Simulation summary

Compound & Space group & Case & Method & Remark & Result & experimental value \\
\hline
CrMoO6 & Pm & - & LDA+U & doubtful & hole mass (harmonic mean over directions) 1.555 m_e & - \\
Sn2NF4Br & Pmmm & - & PBEsol & - & density of states within about 0.2 eV of the Fermi level 0.618 states/eV per atom & - \\
ordered MoS0.25Se0.25Te1.5 & P3m1 & +2.25% axial strain in the [11-20] direction & rev-vdW-DF2 & - & mean transverse strain -0.494 % & - \\
Mg4As2O9 & P-3c1 & - & PET-MAD-S 1.6 (machine-learned potential) & - & volume 9.8 Å³/atom & - \\
rock-salt ZrN & Fm-3m & - & PBE & - & formation energy -1.81 eV/atom & formation enthalpy -87 kcal/mol (298 K) \\
PtOTe & P3m1 & - & PBE+rVV10L & - & formation energy -0.29 eV/atom & - \\
ordered Mg0.5Zn0.5O & P3m1 & - & MACE-MPA-0 (machine-learned potential) & - & volume 12.3 Å³/atom & - \\
TiMn2 & P63/mmc & - & PBE & - & lattice constant a 4.729 Å; lattice constant c 7.808 Å; density 6.928 g/cm³; mean distance to the nearest neighbour 2.469 Å & a = 4.833, c = 7.938 Å (diffraction) \\